{"formula": "GeS2", "sg": "P42/nmc", "xc": "r2SCAN+D3(BJ)", "lattice constant a [Å]": 3.472, "lattice constant c [Å]": 10.99, "density [g/cm³]": 3.427, "mean distance to the nearest neighbour [Å]": 2.233, "expt.": "a = 3.469, c = 10.975 Å (powder, Rietveld refinement); GeS2 (phase not stated): density 2.94 g/cm³ (287 K)"}